DFT results

We ran the relaxation of a second structure type (r²SCAN) on ScNiAs [No. 216] and found that its theoretical change of the functional's gap to the ZrBeSi-type form is -0.58 eV and its change of volume to the ZrBeSi-type form is -1.6 %.
When Sr2Mg3S5 [No. 31] is calculated with r²SCAN, the energy of formation is -1.95 eV/atom.
We ran r²SCAN on W6Ge [No. 123] and found that its energy of formation is 0.04 eV/atom.
When Ni14O13F2 [No. 71] is calculated with r²SCAN+U+rVV10, the density is 6.52 g/cm³ and the energy above competing phases is 28 meV/atom.
We ran r²SCAN on K2CuFe2(SH)S3 [Aem2] and found that its theoretical band gap is 0.58 eV.
When V2CuSn [Imm2] is calculated with r²SCAN, the density is 7.63 g/cm³, the energy above competing phases is 192 meV/atom, the cohesive energy is 4.06 eV/atom and the states at Fermi level is 0.56 per eV per atom.
We ran r²SCAN on TiIrO4 [P21/c] and found that its density is 8.01 g/cm³, its energy above competing phases is 16 meV/atom, its cohesive energy is 5.98 eV/atom and its states at Fermi level is 0.26 per eV per atom.
We ran r²SCAN on Sr5PtC2S2 [No. 47] and found that its net moment is 0.00 μB/atom.
We ran r²SCAN+U on BaCo2GeO6 [No. 2] and found that its energy of formation is -1.86 eV/atom.
We ran PBEsol+DMFT at 600 K with a fixed double counting on FeGe2 [I4/mcm] (double counting: fixed, bands: pbesol, kelvin: 600) and found that its magnetic ions' share of the states at the poorer edge of the gap by DMFT, taken as 0 if there is no gap or a wide band sets it is 0.00 %.
We ran r²SCAN+U+rVV10 on BiFe3O6 [P212121] and found that its energy of formation is -1.53 eV/atom.
We ran r²SCAN+U on Fe8V7O24 [No. 1] and found that its net moment is 0.74 μB/atom.
When BaS2 (C2/c) is measured, the band gap is 2.72 eV (nanostructure, diffuse reflectance). When BaS2 (YbS2 type, C2/c) is measured, the density is 3.84 g/cm³ (single crystal, X-ray density, X-ray diffraction). We ran HSEsol on BaS2 (barium disulfide) [No. 140] and found that its theoretical least direct gap is 2.49 eV, its theoretical band gap with spin-orbit coupling is 2.14 eV, its density is 4.19 g/cm³ and its energy above competing phases is 30 meV/atom.
We ran HSE on Ta2VO6 [No. 136] and found that its net moment is 0.00 μB/atom.
We ran BEEF-vdW against the same mixture relaxed again on Nb7Ge [No. 210] (compare: mixture) and found that its energy in BEEF-vdW above the mixture of its competing phases is 0.0 meV per atom.
We ran r²SCAN+U on Cu2MnTiO6 [No. 11] and found that its density is 5.18 g/cm³ and its energy above competing phases is 38 meV/atom.